{"compound": "GaS", "space_group": "R3̄m", "method": "PET-MAD-S 1.6+D3(BJ) (machine-learned potential)", "energy of formation [eV per atom]": -0.85, "experiment": "GaS (P63/mmc): formation enthalpy = -50 kcal/mol (298 K)"}
{"compound": "AlH₃", "space_group": "R3̄c", "system": "(112̄0) surface, 8.8 Å film", "method": "GGA-PBEsol", "calculated band gap [eV]": 2.09, "experiment": "bulk AlH3 (R-3c): optical gap = 3.72 eV (powder, UV-vis diffuse reflectance absorption edge)"}